Q: What does PBE+rVV10L give for PdNi [C2/m]?
A: The mean density of states in a window of roughly ±0.4 eV centred on E_F is 1.427 states/eV per atom, the spin polarization near E_F is -59.22 % and the largest atomic spin magnetic moment is 0.787 μB.

Task: estimate the vdW-DF result for a sheet of vanadium selenide (VSe2) [P-3m1] (3 layers).
Answer: work function 5.36 eV
As measured, VSe2 (P-3m1) has a work function of 5 eV (film, 1 layer, 300 K, synchrotron photoemission).

Task: estimate the LDA result for a (10-10)-oriented surface of B4 ZnO (11.4 Å film).
Answer: E_vac − E_CBM 5.38 eV
In experiments on it, the electron affinity is 4.6 eV ((10-10) face).

Q: What does SevenNet-0 (machine-learned potential) give for a (110)-oriented surface of B1 MgO (14.9 Å film)?
A: The E_surf is 2.14 J/m².
As measured, MgO (Fm-3m) has a mean surface energy of 1 J/m² (298 K, in vacuum or inert gas).

Task: estimate the rSCAN result for MgGeCS [Pmm2] (remark: doubtful).
Answer: direction-averaged hole mass m_h (harmonic mean) 0.782 m_e

Task: estimate the revPBE+D3(BJ) result for a neutral vacancy on the sulfur sublattice in demicheleite-(Cl) (BiSCl) (24-atom cell, from the pure elements) (remark: doubtful: it includes the strain energy of another functional's geometry).
Answer: defect formation enthalpy ΔH_f 1.93 eV

Q: What does r²SCAN give for neutral phosphorus on the arsenic site (site 2 of 2) in Ga3P2As [Cm] (36-atom cell, from the pure elements)?
A: The defect formation enthalpy ΔH_f is -0.14 eV.

Q: What does HSEsol give for a sheet of indium gallium sulfide (InGaS2) [P-3m1] (3 layers) (remark: doubtful)?
A: The E_vac − E_CBM is 4.13 eV.

Q: What does PBEsol give for Al4AsP3 [P-43m]?
A: The direction-averaged hole mass m_h (harmonic mean) is 0.310 m_e, the shear modulus (VRH average) is 43.86 GPa, the polycrystalline Young's modulus (Hill) is 111.9 GPa, the maximum zone-centre phonon frequency ω_max of the modelled cell is 423.8 cm⁻¹, the mixing energy relative to AlAs and AlP in the F-43m structure is 5.158 meV per atom and the Poisson's ratio ν_H in the Hill approximation is 0.276.

Task: estimate the LDA result for a sheet of YCl3 [C2/m] (1 layer).
Answer: theoretical minimum direct band gap 4.759 eV

Q: What does optB88-vdW give for a neutral vacancy on the phosphorus sublattice in FePI [Pmn21] (24-atom cell) (remark: doubtful: the moment doesn't fit the electron count, so bands are partly filled on this k-mesh)?
A: The theoretical electronic gap between occupied and empty levels is 0.000 eV.

Task: estimate the PBEsol result for a sheet of Hf3ZrSe6S2.
Answer: E_vac − E_CBM 5.16 eV

Q: What does HSEsol give for the (11-20) surface of Y3C2I [P-3m1] (3.7 Å film)?
A: The E_vac − E_CBM is 1.99 eV.

Task: estimate the r²SCAN result for a (11-20)-oriented surface of Al2NP [P3m1] (6.9 Å film).
Answer: E_vac − E_CBM 3.51 eV

Q: What does PBE give for YCd4SbS4 [P4/mmm]?
A: The theoretical band gap E_g is 0.00 eV.

Q: What does HSE06+D3(BJ) give for the (11-20) surface of In2PSb [P3m1] (17.8 Å film)?
A: The E_vac − E_CBM is 4.19 eV.

Q: What does MACE-MPA-0 (machine-learned potential) give for MgZnSiGeO6 [R3]?
A: The Debye temperature from elastic constants is 643.7 K.

Task: estimate the vdW-DF-cx result for theta-TaN [P-6m2].
Answer: mean density of states in a window of roughly ±0.4 eV centred on E_F 0.055 states/eV per atom

Task: estimate the PBE result for a sheet of BiSbSe3.
Answer: ΔH_f -0.32 eV per atom

Task: estimate the AM05 result for the (100) surface of PbFBr [P4/nmm] (4.1 Å film) (remark: doubtful).
Answer: E_vac − E_CBM 4.22 eV

Task: estimate the LDA result for a neutral Mo vacancy (site 4 of 4) in Mo4SSe7 [P3m1] (36-atom cell) (remark: doubtful: the moment doesn't fit the electron count, so bands are partly filled on this k-mesh).
Answer: theoretical electronic gap between occupied and empty levels 0.000 eV

Task: estimate the rev-vdW-DF2 result for a sheet of tin hafnium oxide (SnHfO3) [R-3] (1 layer).
Answer: theoretical band gap E_g 3.55 eV

Task: estimate the r²SCAN result for magnesium zinc cadmium oxide (MgZnCd2O4) [Pm].
Answer: electron effective mass m* 0.19 m_e

Q: What does PBEsol give for bismuth titanium aluminum oxide (Bi2TiAlO6) [I4mm] (remark: doubtful: the cell and its end members may not have kept one structure)?
A: The mixing energy relative to BiAlO3 and BiTiO3 in the P4mm structure is 14.79 meV per atom.

Q: What does HSE06@PBE give for yttrium bismuth iodide (YBiI6) [R3]?
A: The theoretical band gap E_g is 3.67 eV.

Q: What does r²SCAN give for a zinc-for-copper substitution in Au-Cu compound Au3Cu [Pm-3m] (1 in 8)?
A: The mean density of states in a window of roughly ±0.4 eV centred on E_F is 0.285 states/eV per atom.

Q: What does PBE give for a (110) film of RuNi (about 9 Å thick ({100} on the underlying cubic axes), with Al for the outermost Ru)?
A: The mean density of states in a window of roughly ±0.2 eV centred on E_F is 1.030 states/eV per atom.

Q: What does rev-vdW-DF2 give for CdSnI3Br [Cm]?
A: The electron effective mass m* is 0.63 m_e.

Q: What does r²SCAN give for YLuZn17 [R3m]?
A: The mean density of states in a window of roughly ±0.4 eV centred on E_F is 0.222 states/eV per atom and the mixing energy relative to Y2Zn17 and Lu2Zn17 in the R-3m structure is 0.328 meV per atom.

Q: What does PET-OMat-S (machine-learned potential) give for neutral zirconium on the silicon site (site 2 of 2) in HfZrSi2O8 [I-4m2] (36-atom cell, from the pure elements)?
A: The defect formation enthalpy ΔH_f is 1.37 eV.

Q: What does Stillinger-Weber (force field) give for Zn4Te3Se [P-43m]?
A: The shear modulus (VRH average) is 25.77 GPa, the polycrystalline Young's modulus (Hill) is 68.21 GPa, the maximum zone-centre phonon frequency ω_max of the modelled cell is 301.7 cm⁻¹ and the mixing energy relative to ZnTe and ZnSe in the F-43m structure is 10.24 meV per atom.

Q: What does EAM (force field) give for a (111)-oriented surface of fcc Cu (16.4 Å film)?
A: The E_surf is 1.24 J/m².
Experimentally, Cu (fcc, Fm-3m) has a mean surface energy of 1.7 J/m².